Task: estimate the DFT-r2SCAN result for FrLuSe2 (R-3m).
Answer: mean electron mass 0.42 m_e

Task: estimate the r²SCAN+D3(BJ)-ATM result for orthorhombic In1 K1 Se4 Ta1 Tl1 (I222, orthorhombic) (remark: without LO-TO splitting).
Answer: top optical phonon 277 cm-1

Task: estimate the r²SCAN+D3(BJ) result for 3R-WS2 (R3m) (at 0.5 GPa).
Answer: change in volume -1.079 %

Task: estimate the PET-OMat-S (machine-learned potential) result for tetragonal Ge1 Mg1 N4 Y2 (I-42m, tetragonal).
Answer: shear modulus (Hill average) 37.58 GPa, Young's modulus (Hill average) 101.4 GPa, elastic constant C11 165.3 GPa, elastic constant C12 84.46 GPa, elastic constant C13 99.50 GPa and elastic constant C33 119.9 GPa

Q: What does DFT-PBEsol give for orthorhombic F2 I2 Pd1 Rb2 (Pmm2, orthorhombic) (remark: doubtful)?
A: The mean electronic relative permittivity is 3.567 and the long-wavelength refractive index (mean over directions) is 1.889.

Q: What does DFT-PBEsol give for MgCd2S2Se (I-4m2) (+0.8% biaxial strain in the (001) plane)?
A: The lowest optical phonon at the zone centre (negative if imaginary) is 47.70 cm⁻¹, the mean lattice thermal conductivity at 300 K is 6.855 W/(m K), the lattice thermal conductivity across the c axis at 300 K is 7.621 W/(m K) and the mean lattice thermal conductivity at 300 K with a single isotope of each element is 7.024 W/(m K).

Q: What does DFT-HSE06 give for GaAl4P5 (I-4) (on the lattice of GaAl4As5)?
A: The calculated band gap is 2.49 eV.

Q: What does DFT-HSE06 give for CdZn2S2Se (C222) (+1.5% biaxial strain in the (001) plane) (remark: without LO-TO splitting)?
A: The top optical phonon is 310 cm-1.

Q: What does r²SCAN+D4 give for La2Ag (I4/mmm) (remark: doubtful)?
A: The density of states within about 0.2 eV of the Fermi level is 1.211 states/eV per atom.

Q: What does r²SCAN+D3(BJ)-ATM give for Cs2PoBrCl5 (I4mm) (+3% biaxial strain in the (100) plane)?
A: The static permittivity is 7.1.

In the lab, ZrB2 (P6/mmm) shows a volume of 10.18 Å³/atom (diffraction).
Q: What does WC give for AlB2-type zirconium diboride (P6/mmm, hexagonal)?
A: The volume is 10.1 Å³/atom.

Task: estimate the GAM result for RuPt2 (I4/mmm).
Answer: volume 15.3 Å³/atom

Q: What does PET-OMat-S+D3(BJ) (machine-learned potential) give for orthorhombic S2 Se1 Zn3 (Cmc21, orthorhombic)?
A: The volume is 20.5 Å³/atom.

Task: estimate the r²SCAN+D3(BJ) result for orthorhombic Nb5 Pd1 (Cmmm, orthorhombic) (+1% biaxial strain parallel to (010)).
Answer: volume 17.3 Å³/atom

Q: What does DFT-r2SCAN give for rhombohedral Cd3 Hg1 S7 Zn3 (R3m, rhombohedral) (remark: without LO-TO splitting)?
A: The top optical phonon is 338 cm-1.

Q: What does PBEsol+D3 give for trigonal bismuth selenochloride (BiSeCl) (P3m1, trigonal) (remark: doubtful: it relaxed to a cell whose proportions differ from the given one's by over 8%)?
A: The energy of formation is -0.76 eV/atom.

Task: estimate the DFT (LDA) result for NbRu3 (Pmm2) (on the lattice of MoRu3).
Answer: density of states within about 0.2 eV of the Fermi level 1.103 states/eV per atom and mean Fermi velocity 3.656 10⁵ m/s

Task: estimate the vdW-DF-C09 result for SrCuSn3 (I4mm).
Answer: volume 25.6 Å³/atom

Task: estimate the DFT-r2SCAN result for hexagonal perovskite Ba5Ta4O15 (uniaxial strain ∥ [1-100]: +1.6%).
Answer: lowest optical phonon at the zone centre (negative if imaginary) 59.16 cm⁻¹

Task: estimate the DFT (LDA) result for tetragonal Al4 La2 Mg1 Zn3 (P-4m2, tetragonal).
Answer: density of states within about 0.2 eV of the Fermi level 0.280 states/eV per atom

Task: estimate the DFT-PBEsol result for Mn2GaB6 (R-3m) (on the lattice of Al2GaB6) (remark: without LO-TO splitting).
Answer: top optical phonon 860 cm-1

Measurements on unstrained TaCo3 (α, Cu3Au type, Pm-3m) find a density of 12.25 g/cm³ (X-ray density, metastable phase, X-ray diffraction).
Q: What does DFT-r2SCAN give for gamma′-TaCo3 (+1.5% biaxial strain parallel to (001))?
A: The density is 12.53 g/cm³, the mean distance to the nearest neighbour is 2.548 Å, the shortest distance from Co to its first shell of neighbours is 2.548 Å, the longest distance from Co to its first shell of neighbours is 2.584 Å and the strain normal to the (001) plane is -1.381 %.

Task: estimate the HSE03 result for tetragonal Ba2 F2 Fe1 O2 (I4/mmm, tetragonal) (in the Sr2FeO2F2 lattice).
Answer: lowest optical phonon at the zone centre (negative if imaginary) 103.0 cm⁻¹

Q: What does SevenNet-l3i5 (machine-learned potential) give for orthorhombic Al1 Se4 W1 (Cmmm, orthorhombic)?
A: The volume is 23.3 Å³/atom.

Task: estimate the DFT-HSE06 result for rhombohedral Al1 Ga1 Sb2 (R3m, rhombohedral) (under 2 GPa pressure).
Answer: calculated band gap 1.15 eV

As measured, unstrained GeTe (R3m) has an optical gap of 0.8 eV (crystalline, approximate absorption edge, probably Burstein-shifted above the true gap).
Task: estimate the DFT-r2SCAN result for alpha-germanium monotelluride (-1.6% biaxial strain parallel to (10-10)).
Answer: calculated band gap 0.41 eV

Task: estimate the DFT-PBEsol result for rhombohedral C1 Ge9 (R3m, rhombohedral) (in the Si9C lattice) (remark: without LO-TO splitting).
Answer: top optical phonon 684 cm-1

Q: What does rVV10 give for OsOBr2 (Immm) (on the lattice of OsOCl2) (remark: without LO-TO splitting)?
A: The top optical phonon is 824 cm-1.

Task: estimate the DFT (LDA) result for monoclinic Co1 Ta5 (P2/m, monoclinic).
Answer: density of states within about 0.4 eV of the Fermi level 0.875 states/eV per atom, spin polarisation near the Fermi level 0.44 % and largest spin moment on one atom 0.548 μB

Q: What does r²SCAN+rVV10 give for tetragonal silver(I) fluoride (AgF) (I4/mmm, tetragonal) (in the HgF lattice)?
A: The lowest optical phonon at the zone centre (negative if imaginary) is 31.61 cm⁻¹.

Task: estimate the rVV10 result for 2H-MoTe2 (P63/mmc) (+3% shear strain between [1-100] and [0001]).
Answer: energy relative to the unstrained cell 1.215 meV/atom and shear stress 0.473 GPa

Q: What does HSE03 give for rhombohedral Bi2 Ge1 S5 Sn1 (R3m, rhombohedral) (remark: doubtful: the gap is so narrow that the bands may be crossed or inverted)?
A: The calculated band gap is 0.12 eV.